| Compound | Symmetry | Case | Theory | Remark | Result | measured |
|---|---|---|---|---|---|---|
| antiperovskite La3AlN | Pm-3m, No. 221 | - | r2SCAN, at 300 K with vibrations | - | volume at 300 K with vibrations by r2SCAN 26.77 Å³ per atom | - |
| TaO(PO4) (tantalum oxyphosphate) | P4/n, No. 85 | - | r²SCAN | - | formation energy -2.79 eV per atom | - |
| Sr2LaTa3O11 | Immm, No. 71 | - | MPB, on r2SCAN with the gap of HSE06 | - | least pitch of two waveguides at 633 nm 1090 nm | - |
| Ca3Cu8Sn4 | P6_3mc, No. 186 | - | r²SCAN | - | bulk modulus 79 GPa | - |
| MgTi4N5 | I4/m | - | phonons alone in r2SCAN, at 300 K | - | mean free path of electrons at 300 K in r2SCAN, with any correction for spin-orbit coupling 5.2 nm; phonon-limited resistivity at 300 K 24.20 μΩ cm | - |
| Na13Cd2 | P-1 | (1-21) surface | r2SCAN+rVV10 | - | work function 2.88 eV | - |
| black dioptase (copper metasilicate) | R-3, No. 148 | - | r2SCAN+U | - | theoretical least direct gap 2.61 eV | band gap 3.52 eV (dehydrated dioptase, powder, 300 K, UV-VIS reflectance) |
| ThOs2SiC | Cmcm, No. 63 | - | r²SCAN | - | shear modulus 93 GPa; Young's modulus 245 GPa | - |
| SbAsTe3 | C2/m, No. 12 | - | r2SCAN, of the electrons alone, at long wavelengths | - | birefringence 2.134; refractive index 5.813 | - |
| CeMg4Rh2 | P42/mnm | - | r²SCAN | - | net magnetic moment 0.00 μB per atom | - |
| GeSeS | I2_12_12_1, No. 24 | temperature: 900, bands: hse06, carriers: holes, doping: 19 | AMSET without the carriers' screening of phonons (r2SCAN's bands fitted to HSE06's, with spin-orbit coupling) | - | Seebeck coefficient with 10¹⁹ holes per cm³ at 900 K by AMSET 549 μV/K; peak power factor with holes at 900 K by AMSET 4.9 μW/(cm K²); peak power factor with holes at 900 K by AMSET along the best axis 6.8 μW/(cm K²); ratio of the best axis's peak power factor with holes at 900 K by AMSET to the worst axis's at that doping 2.0; peak figure of merit with holes at 900 K for an assumed lattice 0.37 | - |
| NaBaNb2O6 | P4/mmm | wavelength: 633, thickness: 10 | r²SCAN | - | least plasma energy over polarisations 3.69 eV; ratio of the second-greatest to the greatest of the three principal plasma energies 0.97; width of the clear window above the lowest plasmon 2.30 eV; reflectance at 633 nm 0.00 %; plasmonic quality −ε1/ε2 at 633 nm 0.00; lightness L* 20 | - |
| Cu2Mg(PO4)2 | P-1 | - | r2SCAN+U | - | largest atomic moment 0.74 μB; magnetisation 0.00 T; lead of parallel spins over the best other order -10 meV per magnetic atom | - |
| Mg3WN4 | Pmn2_1, No. 31 | - | MPB, on r2SCAN with the gap of HSE06 | - | least pitch of two waveguides at 532 nm 743 nm | - |
| defect chalcopyrite cadmium indium telluride | - | - | r2SCAN, of the electrons alone, at long wavelengths | - | birefringence 0.014; refractive index 2.865 | - |
| B2 ScAg | - | - | r²SCAN | - | density 6.37 g/cm³; energy above competing phases -23 meV/atom; cohesive energy 3.71 eV/atom; states at Fermi level 0.68 per eV per atom | - |
| BiTeSe4 | P2/m, No. 10 | - | the Boltzmann equation for a metal (on r2SCAN's electron-phonon coupling, with PBEsol's spin-orbit correction) | - | mean free path of electrons at 300 K in r2SCAN, with any correction for spin-orbit coupling 2.5 nm; phonon-limited resistivity at 300 K in r2SCAN, with any correction for spin-orbit coupling 133.41 μΩ cm; resistivity at 300 K of a square wire 8 nm wide in r2SCAN, with any correction for spin-orbit coupling 156.2 μΩ cm; Drude lifetime of the electrons at 300 K in r2SCAN, with any correction for spin-orbit coupling 5.7 fs; ratio of the highest to the lowest resistivity by direction 1.17; phonon-limited resistivity at 300 K along the best direction 122.21 μΩ cm | - |
| Y3Hf2N4 | C2/m, No. 12 | - | Ziman's formula (on r2SCAN's electron-phonon coupling, with PBEsol's spin-orbit correction) | - | rise of the phonon-limited resistivity with temperature at 300 K in r2SCAN, with any correction for spin-orbit coupling 0.422 % per K | - |
| Sr2Pd4In3 | Cmce, No. 64 | - | r²SCAN | - | net magnetic moment 0.00 μB per atom | - |
| Mg5Se4S | Cmc2_1, No. 36 | wavelength: 355, thickness: 2000, diameter: 80, bias: 5, gap: HSE06, bands: semilocal | a photodiode's simulation (drift-diffusion, with HSE06's gap and AMSET on r2SCAN's bands) | for evenly absorbed light, since the calculation absorbs none | photodiode bandwidth 1.12 GHz; saturation current density 161.8 A/cm² | - |
| Mg2CdSeS2 | P3m1, No. 156 | - | r2SCAN+rVV10 | - | bulk modulus 78 GPa | - |
| Sc3Ni2 | I4/mmm, No. 139 | - | r²SCAN | - | formation energy -0.35 eV per atom | - |
| KSmS2 | R-3m, No. 166 | - | r²SCAN | - | electronic permittivity by r2SCAN 4.53 | - |
| Tl2Mn3F8 | R-3m | - | r2SCAN+U | - | shear modulus 12 GPa; Young's modulus 31 GPa | - |